First-principles data

Heusler Co2FeGe (Fm-3m, cubic) | BEEF-vdW, with its ensemble's spread | energy of formation -0.2 eV per atom [expt.: formation enthalpy -46 kJ/mol (give or take 0.022, at 298 K, by direct synthesis calorimetry)]
FeB-type YPt | revPBE | lattice constant a 7.131 Å | lattice constant b 4.545 Å | lattice constant c 5.619 Å
NaCl-type ytterbium monosulfide | BEEF-vdW | elastic constant C33 139 GPa | elastic constant C44 36.1 GPa | elastic constant C66 36.1 GPa
Na2SrGeS4 (R3c, rhombohedral) | vdW-DF2 | volume 25 Å³ per atom [expt.: volume 23.15 Å³/atom (296 K, diffraction)]
potassium iodide (Fm-3m, cubic), on the r2SCAN+rVV10 structure | hybrid DFT (HSE06) | calculated band gap 5.0 eV [expt.: band gap 6.17 eV]
HfGeO4 (I41/a) | optB86b-vdW | energy of formation -2.8 eV per atom
Cu2NiSn (Fm-3m) | BLYP | volume 15 Å³ per atom [expt.: volume 13.26 Å³/atom (diffraction)]
Ni3Sn4 intermetallic (C2/m, monoclinic) | rev-vdW-DF2 | lattice constant a 12.251 Å | lattice constant b 4.063 Å | lattice constant c 5.244 Å | cell angle β 104.89 degrees [expt.: a = 12.214, b = 4.06, c = 5.219 Å (diffraction, on the paper's own axes)]
KEuSiS4 (P21, monoclinic) | optB86b-vdW | spin moment of Eu 6.38 μB
tungsten tetrachloride (C2/m, monoclinic) | vdW-DF-cx | volume 23 Å³ per atom
FeGe(OH)6 (P1, triclinic) | DFT-PBE | isotropic shear modulus 46.5 GPa | isotropic Young's modulus 116 GPa | isotropic Poisson's ratio 0.243
copper(I) nitride (Pm-3m, cubic) | vdW-DF3-opt2 (remark: without LO-TO splitting) | top optical phonon 649 cm⁻¹ [expt.: Cu3N (cubic anti-ReO3, Pm-3m): highest zone-centre phonon 629.1 cm⁻¹ (film, FTIR reflectivity and transmissivity)]